| compound | space group | case | method | remark | result | experiment |
|---|---|---|---|---|---|---|
| tin dioxide | P3₂21, no. 154 | - | HSE06@PBE | - | calculated minimum direct energy gap 3.288 eV | SnO2 (rutile, P42/mnm): band gap 3.5 eV |
| GeBi₂STe₃ | - | sheet, in-plane uniaxial ε = +3%, ⊥ shortest lattice translation | HSE06 | - | calculated minimum direct energy gap 0.543 eV | - |
| ordered ZnS₀.₅Se₀.₅ | P3m1, no. 156 | (0001) plane strained biaxially by +0.75% | GLLB-SC | - | calculated minimum direct energy gap 2.908 eV | - |
| zirconium disulfide | Pca2₁, no. 29 | under uniaxial strain of -1.5% in the [100] direction | r2SCAN | - | calculated minimum direct energy gap 1.405 eV | - |
| galaxite (manganese aluminate) | - | - | HSE06 | - | calculated minimum direct energy gap 4.577 eV; max. atomic spin moment ms 3.989 Bohr magnetons | ordered moment 3.58 μB (spinel, for Mn, 4.2 K, tetrahedral site, inversion 0.042, not corrected for inversion, neutron diffraction) |
| α-V2O5 | Pmmn | at 5 GPa | r²SCAN+rVV10 | - | calculated minimum direct energy gap 2.241 eV | V2O5 (Pmmn) at ambient pressure: smallest direct gap 2.3 eV (powder, diffuse reflectance) |
| Ge2BiSbTe5 | Cm | - | HSE06 | - | calculated minimum direct energy gap 0.384 eV | - |
| WMoS2Se2 | P-6m2 | - | r²SCAN+D3(BJ) | - | calculated minimum direct energy gap 0.671 eV | WMoS2Se2 (alloy, P63/mmc): optical gap 1.74 eV (nanostructure, UV-Vis absorbance) |
| ordered Sn₀.₅Si₀.₅O₂ | Cmmm, no. 65 | pressurized to 4 GPa | GW (G0W0 from PBE) | - | calculated minimum direct energy gap 4.006 eV | - |
| diamond-cubic germanium | - | - | HSE06 | - | calculated minimum direct energy gap 0.335 eV | - |
| Mg3H4O5 | P-3m1 | - | PBE0 | - | calculated minimum direct energy gap 6.532 eV | - |
| TiSi₂O₆ | C2, no. 5 | - | r2SCAN | - | calculated minimum direct energy gap 4.833 eV | - |
| ZrSSe | - | sheet | HSEsol | - | calculated minimum direct energy gap 1.362 eV | - |
| silver plumbite | C2/c, no. 15 | (001) plane strained biaxially by -1.5% | PBE | - | calculated minimum direct energy gap 1.613 eV | - |
| ordered Hf₀.₅Zr₀.₂₅Ti₀.₂₅O₂ | I-42m, no. 121 | - | HSE06 | - | calculated minimum direct energy gap 5.197 eV | - |
| Sr₆CN₂Te | P4/mmm, no. 123 | - | PBE | doubtful: the gap is so narrow that the bands may be crossed or inverted | calculated minimum direct energy gap 0.142 eV | - |
| Ba₂NF | P-3m1, no. 164 | - | HSE06@PBE | - | calculated minimum direct energy gap 2.706 eV | - |
| Ga₂BAs₃ | P3m1, no. 156 | +3.6% equibiaxial strain in (10-10), other strain components zero | LAK | doubtful: the gap is so narrow that the bands may be crossed or inverted | calculated minimum direct energy gap 0.169 eV | - |
| ordered W₀.₅Mo₀.₅S₀.₅Se₁.₅ | Cm, no. 8 | applied [010]–[100] shear of +5.4% | HSE06@PBE | doubtful: the k-points may have missed a band edge, or a crossing of bands | calculated minimum direct energy gap 1.780 eV | - |
| ordered ZrGe₀.₅Si₀.₅O₄ | C2/m, no. 12 | - | HSE06@PBE | - | calculated minimum direct energy gap 3.281 eV | - |
| ordered CaHf₀.₅Zr₀.₅O₃ | Fm-3m, no. 225 | - | PBEsol | - | calculated minimum direct energy gap 3.439 eV | - |
| Zn2PBr | - | sheet | GLLB-SC | - | calculated minimum direct energy gap 1.216 eV | - |
| ordered MoS₀.₅Se₀.₅Te | P3m1, no. 156 | - | rev-vdW-DF2 | doubtful: the gap is so narrow that the bands may be crossed or inverted | calculated minimum direct energy gap 0.214 eV | - |
| tantalum pentoxide | Cmmm, no. 65 | under uniaxial strain of +1.5% in the [001] direction | HSE06@PBE | - | calculated minimum direct energy gap 4.413 eV | unstrained Ta2O5 (Amm2): band gap 4.0 eV (powder, diffuse reflectance) |